Computed values

Formula	Symmetry	Case	Method	Remark	Valence band maximum below the vacuum level [eV]	experimental value
Ca2BiF	P21/c	(001) surface, 13.8 Å film	DFT (PBEsol)	-	3.39	-
K2AgVSe4	Fddd	(100) surface, 4.4 Å film	DFT (r2SCAN)	-	4.24	-
RbTlCdSe2	C2/m	(010) surface, 8.8 Å film	PBEsol+D3(BJ)	-	4.02	-
Mg2Zn3Se5	I-4m2	(100) surface, 8.1 Å film	r2SCAN+D3(BJ)-ATM	-	6.22	-
tetragonal B2NP(100) surface	P-4m2, No. 115	13.0 Å thick film	BEEF-vdW	-	5.29	-
orthorhombic Sc2Te3 (scandium sesquitelluride)	Fddd, No. 70	(100) surface, 6.1 Å thick film	hybrid DFT (HSE06)	-	5.11	-
trigonal AlGaInAs3(11-20) surface	P3m1, No. 156	10.3 Å thick film	SCAN	-	5.23	-
monoclinic CdAg2GeSeTe3(010) surface	Cm, No. 8	13.3 Å thick film	HSEsol	-	5.63	-
orthorhombic CuAsTe3(100) surface	Cmc21, No. 36	8.5 Å thick film	HISS	-	5.21	-
orthorhombic Ga2In3PSb4(100) surface	Imm2, No. 44	8.8 Å thick film	hybrid DFT (HSE06)	-	4.88	-
SiC	R3m	sheet, 2 layers	TASK	doubtful	4.93	SiC (cubic, F-43m): ionisation energy 7 eV (photoemission threshold)
monoclinic InAgMg2Se4(010) surface	Cm, No. 8	6.4 Å thick film	DFT (PBEsol)	-	5.21	-
monoclinic AlGaIn2Te4(100) surface	C2, No. 5	10.5 Å thick film	WC	doubtful: the cells may differ in a second way, such as a distortion that only some of them made, so their differences needn't come from the stated change	5.00	-
trigonal Bi2Na5Cs(11-20) surface	P3m1, No. 156	13.6 Å thick film	N12-SX	-	2.98	-
MnTeMoO6	-	two-dimensional (2D) nanosheet	hybrid DFT (HSE06)	-	7.25	-
tetragonal RbCsH2Cl4(100) surface	I422, No. 97	10.7 Å thick film	DFT (r2SCAN)	-	7.20	-
rhombohedral BaZrO3 (barium zirconium oxide)	R-3c, No. 167	(11-20) surface, 11.8 Å thick film	DFT (r2SCAN)	-	6.16	-
orthorhombic SrSnO3	Pnma	(001) surface, 5.7 Å film	DFT (r2SCAN)	-	5.22	SrSnO3 (Pnma): ionisation energy 7.923 eV (film, 11 nm, in situ UPS)
orthorhombic InHg2RbTe4(010) surface	I222, No. 23	13.2 Å thick film	DFT (r2SCAN)	-	5.72	-
Rb2NaIrCl6	P-3m1	(11-20) surface, 14.0 Å film	DFT (PBEsol)	-	5.28	-
W2S3Te	-	two-dimensional (2D) nanosheet	DFT-LDA	doubtful	6.07	-
Na2PdSe2	Cmc21	(100) surface, 3.7 Å film	DFT (r2SCAN)	-	4.20	-
monoclinic Pb5S2I6	C2/m, No. 12	two-dimensional (2D) nanosheet, number of layers: 1	vdW-DF-cx	-	5.96	-
monoclinic wolframite-type cupric tungstate(010) surface	-	16.6 Å thick film	hybrid DFT (HSE06)	not the ground state	9.17	-